Formula & Space group & Case & Functional & Remark & Mean atomic volume [Å^3/atom] & experiment \\
\hline
D022 Al$_3$Ti & I4/mmm & +1.5% isotropic strain within the (001) plane & EAM (force field) & doubtful: it relaxed to a cell whose proportions differ from the given one's by over 8% & 16.9 & - \\
rock-salt SeSn & - & - & r2SCAN+rVV10 & - & 26.6 & volume 27.27 Å³/atom (diffraction) \\